## monoclinic LiBO2, at 6 GPa
DFT-PBE results
remark: doubtful
conduction-band effective mass: 1.79 m0

## ordered LiTa0.5Nb0.5S3 (R3), ε_biax = +2% in the (0001) plane, all other strains zero
DFT-PBE results
computed smallest valence-to-conduction band gap at the same k-point: 1.086 eV

## Ta4CN (P312)
DFT-PBE results
remark: doubtful: it includes the strain energy of another functional's geometry
heat of formation: -0.8 eV per atom

## TiNb2CN2 (P-3m1)
r2SCAN+rVV10 results
remark: doubtful: it includes the strain energy of another functional's geometry
heat of formation: -1.3 eV per atom

## GaAl3N4 (Pm), +2% biaxial strain in the (010) plane
DFT-r2SCAN results
hole eff. mass (directional harmonic avg.): 0.686 m0
energy relative to the unstrained structure: 11.30 meV atom⁻¹
average in-plane stress (tensile positive): 8.392 GPa

## ordered ZnS0.875Se0.125 (P3m1)
Stillinger-Weber (force field) results
volume per atom: 20 Å³/atom

## GeCO4 (C2), same cell size and shape as SiCO4
DFT-PBE results
average nearest-neighbor distance ⟨dNN⟩: 1.470 angstrom
mean bond length between the Ge site and its 4 nearest neighbours: 1.768 angstrom

## ordered Sn0.75Si0.25O2 (Cmmm), at 20 GPa
DFT (LDA) results
conduction-band effective mass: 0.27 m0

## ordered Ta0.5Nb0.5As0.5P0.5 (Cm), +0.75% [010] uniaxial strain
DFT-PBEsol results
volume per atom: 16 Å³/atom

## TaMo3C4 (Pm-3m)
SevenNet-0 (machine-learned potential) results
Voigt–Reuss–Hill shear modulus: 50.10 GPa
E_Hill: 142.5 GPa
C11: 428.9 GPa
C12: 245.8 GPa
C44: 32.66 GPa
ν_VRH: 0.423

## TiReTe4 (P-6m2)
rev-vdW-DF2 results
remark: doubtful
largest local spin magnetic moment μ_spin: 0.130 Bohr magnetons

## ZrSSe (P21/m)
r2SCAN+D3(BJ) results
mean bond length between the Zr site and its 6 nearest neighbours: 2.626 angstrom

## WCoCu (P3112), on the lattice of WCoAl
BLYP results
computed band-gap energy: 0.0 eV

## W3Ag (P2/m)
DFT-r2SCAN results
remark: doubtful: it includes the strain energy of another functional's geometry
heat of formation: 0.5 eV per atom

## ordered AlP0.5As0.5 (R3m)
GW (G₀W₀@PBE) results
computed band-gap energy: 2.0 eV

## Sb2Se2Te, sheet, -3% in-plane biaxial strain
SevenNet-0 (machine-learned potential) results
lowest Γ-point phonon frequency excluding acoustic modes (imaginary reported as negative): 34.77 1/cm

## ordered TiVSi1.5Ge0.5 (Pmm2)
DFT-PBEsol results
maximum distance from Ti to its first-shell neighbors: 2.922 angstrom

## GeSb2Se2Te2, sheet
DFT-HSE06 results
computed smallest valence-to-conduction band gap at the same k-point: 0.832 eV

## YPb2TaO6 (Amm2), +1.5% [010] uniaxial strain
DFT-PBE results
volume per atom: 16 Å³/atom

## demicheleite-(Cl) (BiSCl) (Pnma)
r2SCAN+rVV10 results
hole eff. mass (directional harmonic avg.): 0.693 m0

## α-Cr2O3
DFT-PBEsol results
computed band-gap energy: 1.4 eV
observed: band gap 3.3 eV (mostly optical)

## AsPS3 (C2/m), same cell size and shape as AsPSe3
PET-OMAD-S+D3(BJ) (machine-learned potential) results
lowest Γ-point phonon frequency excluding acoustic modes (imaginary reported as negative): -84.66 1/cm

## Al3B5N8 (Pmm2)
DFT-r2SCAN results
remark: doubtful: it includes the strain energy of another functional's geometry
heat of formation: -1.0 eV per atom

## ordered GaP0.25As0.25Sb0.5 (P1), P1 chemical order, 54% hetero-pairs
DFT-PBE results
energy relative to the Cm ordering with 46% unlike pairs: -20.99 meV atom⁻¹

## ordered Hf0.125Zr0.875N (C2/m)
DFT-PBEsol results
volume per atom: 12 Å³/atom

## TaNbP2 (Pmm2)
DFT (LDA) results
remark: doubtful
N(E) within ~0.2 eV of EF: 0.113 states/eV per atom

## W2MoSi6 (C222), (100) plane strained biaxially by +2.4%
PET-OMat-S (machine-learned potential) results
volume per atom: 14 Å³/atom

## ordered Mg0.25Cd0.25Zn0.5S (P3m1), -3% [0001] uniaxial strain
DFT-PBE results
conduction-band effective mass: 0.18 m0

## Cd2Mn3O8 (C2/m)
DFT (LDA) results
computed band-gap energy: 0.4 eV

## Au
DFT-PBEsol results
volume per atom: 17 Å³/atom
observed: volume 16.88 Å³/atom (293 K, diffraction)

## Ga6SbBi5 (Cm), ε = -4.5% along [010], all other strain components zero
BLYP results
N(E) within ~0.4 eV of EF: 0.148 states/eV per atom
uniaxial stress (tension positive): -2.819 GPa

## Cu3Au-type Ag3Au
PBE+D3(BJ) results
lowest Γ-point phonon frequency excluding acoustic modes (imaginary reported as negative): 107.7 1/cm